{"formula": "orthorhombic InGa2As3", "sg": "Imm2", "xc": "PET-OMat-S (machine-learned potential)", "elastic Debye temperature [K]": 274.9}
{"formula": "rhombohedral Co3Cu4", "sg": "R-3m", "case": "+3% biaxial strain in (0001), no Poisson relaxation", "xc": "MEAM (force field)", "energy relative to the unstrained cell [meV/atom]": 24.84, "mean in-plane stress, positive in tension [GPa]": 10.46}
{"formula": "hexagonal YAlO3", "case": "under an applied pressure of 4 GPa", "xc": "MACE-MPA-0 (machine-learned potential)", "volume [Å³/atom]": 12, "measured": "YAlO3 (P63/mmc) at ambient pressure: volume 12.34 Å³/atom (diffraction)"}
{"formula": "tetragonal LiAu2Sb2", "sg": "I4/mmm", "case": "under an applied pressure of 0.5 GPa", "xc": "GGA-PBE", "density of states within about 0.2 eV of the Fermi level [states/eV per atom]": 0.285}
{"formula": "R8 Si", "sg": "R-3", "xc": "GGA-PBEsol", "bulk modulus [GPa]": 86, "measured": "bulk modulus 108 GPa (Si-XII (r8), pressure derivative fixed at 5, compression)"}
{"formula": "trigonal ZrSSe", "sg": "P3m1", "xc": "rev-vdW-DF2", "energy of formation [eV/atom]": -1.6}
{"formula": "trigonal Ga3Al3P5Sb", "sg": "P3m1", "case": "cell parameters taken from Ga3Al3As5Sb", "xc": "r2SCAN+D3(BJ)", "calculated band gap [eV]": 0.0}
{"formula": "cubic Si4C3Ge", "sg": "P-43m", "xc": "PBE+D3(BJ)", "remark": "without LO-TO splitting", "top optical phonon [cm-1]": 658}
{"formula": "monoclinic ordered W0.875Mo0.125", "sg": "C2/m", "case": "-0.8% uniaxial deformation along [010]", "xc": "EAM (force field)", "energy relative to the unstrained cell [meV/atom]": 1.267, "uniaxial stress, positive in tension [GPa]": -3.185}
{"formula": "LiNbO2", "sg": "P63/mmc", "case": "+3% biaxial strain in the (0001) plane", "xc": "MACE-MPA-0 (machine-learned potential)", "lowest optical phonon at the zone centre (negative if imaginary) [cm⁻¹]": 57.34}
{"formula": "rhombohedral ordered Mg0.5Cd0.5Te", "sg": "R3m", "xc": "r2SCANh", "calculated smallest direct gap [eV]": 2.421}
{"formula": "tetragonal Ba3TaTi2O9", "sg": "P4/mmm", "case": "+2% uniaxial deformation along [110]", "xc": "GGA-PBE", "remark": "doubtful", "net moment [μB/atom]": 0.0}